DFT results

cubic InN (-3% (110) biaxial strain) was studied in vdW-DF3-opt1, where its lowest optical phonon at the zone centre (negative if imaginary) equals 463.2 cm⁻¹. Ag2 Cs2 Hf1 S1 Se3 (space group P1, no. 1) was studied in r2SCAN meta-GGA (remark: doubtful), where its hole mass (harmonic mean over directions) equals 0.843 m_e. C3 Mo2 Ti2 (space group C2/m, no. 12) (+0.75% (001) biaxial strain) was studied in DFT-LDA, where its density of states within about 0.2 eV of the Fermi level equals 0.395 states/eV per atom. Within BEEF-vdW, NaGaSe2 (space group P-3m1) is found to have a mean electron mass of 0.09 m_e. Within DFT (PBEsol), Li1 N1 Sr1 (space group I4mm, no. 107) is found to have a volume of 15.5 Å³/atom. Hf1 O1 Sn1 (space group P3m1, no. 156) was studied in vdW-DF3-opt2, where its volume equals 20.5 Å³/atom. Within r2SCAN meta-GGA, Al1 Co1 Cu2 (space group Pmmm, no. 47) is found to have a density of 7.707 g/cm³, a mean distance to the nearest neighbour of 2.468 Å, a lattice constant a of 3.472 Å, a lattice constant b of 3.507 Å, a lattice constant c of 3.768 Å and a mean distance from the Co site to its 12 nearest neighbours of 2.535 Å. ordered Al$_{0.75}$Ga$_{0.25}$O (space group P1, no. 1) was studied in DFT (PBEsol), where its longitudinal speed of sound in a polycrystal equals 7.130 km/s, its transverse speed of sound in a polycrystal equals 3.713 km/s and its elastic Debye temperature equals 502.9 K. Sc3Co2Ga (space group P4/mmm) (-3.6% uniaxial strain along [001], other dimensions held) was studied in DFT-LDA, where its density of states within about 0.2 eV of the Fermi level equals 0.630 states/eV per atom, its spin polarisation near the Fermi level equals 5.86 % and its largest spin moment on one atom equals 0.273 μB. LuCo2 (space group I41/amd) was studied in HISS, where its density of states within about 0.4 eV of the Fermi level equals 0.477 states/eV per atom, its spin polarisation near the Fermi level equals -56.55 % and its largest spin moment on one atom equals 1.494 μB. Within DFT (PBEsol), B2 Nb1 (space group Pmmn, no. 59) is found to have an energy of formation of -0.26 eV/atom. When B2 Nb1 (P6/mmm) is measured, the formation enthalpy is -219 kJ/mol (298 K, calorimetry). Within DFT-LDA, Cl6 Ge1 Sc1 Tl1 (space group P312, no. 149) is found to have a volume of 26.8 Å³/atom.